DFT results

With OFR2, we obtain for ZrTiB2 (P21/c) (remark: doubtful: it includes the strain energy of another functional's geometry) a formation energy of -0.75 eV per atom. With rev-vdW-DF2, we obtain for Fe3Si (Fm-3m) (spins ferromagnetic) a net magnetic moment μ of 1.21 μB per atom. When Fe3Si (D0_3, Fm-3m) is measured, the saturation moment per atom is 1.15 μB (polycrystal, 300 K, MPMS magnetometry). Calculations on CsRbH2Cl4 (#97) (at a pressure of 1 GPa) with DD-PBE0 yield a computed smallest valence-to-conduction band gap at the same k-point of 8.638 eV. With MACE-MPA-0 (machine-learned potential), we obtain for LaAlGeN2O2 (#156) (remark: without LO-TO splitting) a highest phonon wavenumber at q = 0 (without LO–TO splitting) of 901 cm-1. With PET-OMat-S (machine-learned potential), we obtain for FeCr2Te4 (C2/m) a formation energy of -0.13 eV per atom. With DFT-PBEsol, we obtain for BaTi2O5 (#12) (at a pressure of 12 GPa) a computed smallest valence-to-conduction band gap at the same k-point of 2.320 eV. With LMBJ, we obtain for Ga2SeS (#8) (-2% uniaxial deformation along [100]) a computed Eg of 2.12 eV. With r²SCAN+SOC, we obtain for Fr3RbAg4 (#47) a V/N of 43.3 A^3/atom. Calculations on CeSn (#221) with MACE-MPA-0 (machine-learned potential) yield a V/N of 29.1 A^3/atom. With MS0, we obtain for RbLiHgTe2 (#119) a V/N of 32.4 A^3/atom. Calculations on SnBr2 (#62) with r²SCAN+rVV10 yield a formation energy of -1.04 eV per atom. Measurements on it find a formation enthalpy of -264.8 kJ/mol (298 K). Calculations on C3H6N2S (#14) with HSE06+D3(BJ) (remark: doubtful: the cells may differ in a second way, such as a distortion that only some of them made, so their differences needn't come from the stated change; without LO-TO splitting) yield a highest phonon wavenumber at q = 0 (without LO–TO splitting) of 3608 cm-1. With r²SCAN-L, we obtain for NiCr2TiO6 (#146) a largest on-site spin moment of 2.785 μB. With PET-OMat-S (machine-learned potential), we obtain for CaFeSb2 (#129) (at a pressure of 2 GPa) a V/N of 22.8 A^3/atom. With DFT (LDA), we obtain for Nb2Co3Cu (#166) a density of electronic states g(E) within roughly 0.2 eV on either side of the Fermi level of 1.371 states/eV per atom. Calculations on La5Zn2Sn (I4/mcm) with DFT-r2SCAN yield an a-axis lattice constant of 8.617 Å, a c-axis length of 13.26 Å, a mass per unit volume of 6.369 g/cm^3 and a nearest-neighbor distance averaged over all atoms of 3.201 Å. Experimentally, La5Zn2Sn (I4/mcm) has a = 8.328, c = 14.334 Å (293 K, diffraction).